| Compound | Space group | Case | expt. | Method | Remark | Result |
|---|---|---|---|---|---|---|
| A15 V3Ir | - | - | volume = 13.70 Å³/atom (diffraction) | MACE-MPA-0 (machine-learned potential) | - | volume per atom 13.4 A^3/atom |
| hexagonal trilithium antimonide | - | - | band gap = 1.0 eV (hexagonal, n-type) | PBE | - | calculated energy gap 0.50 eV |
| rock salt burnt lime | - | - | band gap = 7.0 eV (NaCl type, approximate value) | LAK | - | calculated energy gap 4.34 eV |
| Zr2Ni | I4/mcm | - | - | PBEsol | - | resistivity ρ at 300 K 65.8 micro-ohm cm |
| CsCl-type AuZn | - | uniaxial strain ε = +1% along [111] | - | PBE+D3 | - | DOS within ~0.2 eV of EF 0.239 states/eV per atom; ⟨vF⟩ 15.17 10⁵ m/s; unscreened plasma energy averaged over polarisation directions 9.403 eV; Drude plasma frequency for light polarized in the basal plane 9.377 eV; c-axis unscreened plasma energy 9.454 eV; direction-averaged ρλ 8.252 10⁻¹⁶ Ω m² |
| L12 ScPt3 | Pm-3m | +4.5% uniaxial strain along [001] | unstrained ScPt3 (Pm-3m): volume = 15.45 Å³/atom (diffraction) | LDA | - | volume per atom 15.4 A^3/atom |
| zinc blende SnGe | - | (001)-plane biaxial strain: +1.6% | - | r2SCAN | - | mass per unit volume 5.427 g/cc; average nearest-neighbour interatomic distance 2.670 angstrom; shortest Sn–X distance (X in the first shell) 2.670 angstrom; longest Sn bond length in the first coordination shell 2.670 angstrom; strain along the (001) plane normal -1.386 % |
| K7LiS4 | P-43m | - | - | vdW-DF2 | - | calculated energy gap 2.03 eV |
| RuCuAl2 | P4/mmm | - | - | PET-OMAD-S (machine-learned potential) | - | G_VRH 85.78 GPa; VRH-averaged elastic modulus E 218.2 GPa; C11 240.5 GPa; C12 125.3 GPa; C13 111.2 GPa; C33 259.3 GPa |
| YScGaN3 | P3m1 | (0001)-plane biaxial strain: -1.5% | - | PBEsol | - | conduction-band effective mass 0.34 m_0 |
| vacancy-ordered double perovskite rubidium hexachlorostannate(IV) | - | - | optical gap = 4.42 eV (powder, diffuse reflectance) | r²SCANh | - | calculated energy gap 3.81 eV |
| fluorite-type PtGa2 | Fm-3m | (110)-plane biaxial strain: +2% | - | PBEsol | - | mass per unit volume 10.61 g/cc; average nearest-neighbour interatomic distance 2.565 angstrom; shortest Pt–X distance (X in the first shell) 2.565 angstrom; longest Pt bond length in the first coordination shell 2.582 angstrom; strain along the (110) plane normal -3.124 % |
| hexagonal La2O3 | P-3m1 | -1.2% uniaxial strain along [0001] | unstrained La2O3 (P-3m1): highest zone-centre phonon = 408 cm⁻¹ (single crystal, Raman spectroscopy) | PBEsol | without LO-TO splitting | highest-frequency Γ mode without LO–TO splitting 441 1/cm |
| Pb2ZnSTe2 | P-3m1 | - | - | LDA | doubtful: it includes the strain energy of another functional's geometry | formation enthalpy -0.34 eV atom⁻¹ |
| rock salt strontium monosulfide | - | uniaxial strain ε = +1% along [001] | - | PBE | doubtful | conduction-band effective mass 0.40 m_0 |
| HfNb2N3 | I4/mmm | - | - | PBE | - | calculated energy gap 0.00 eV |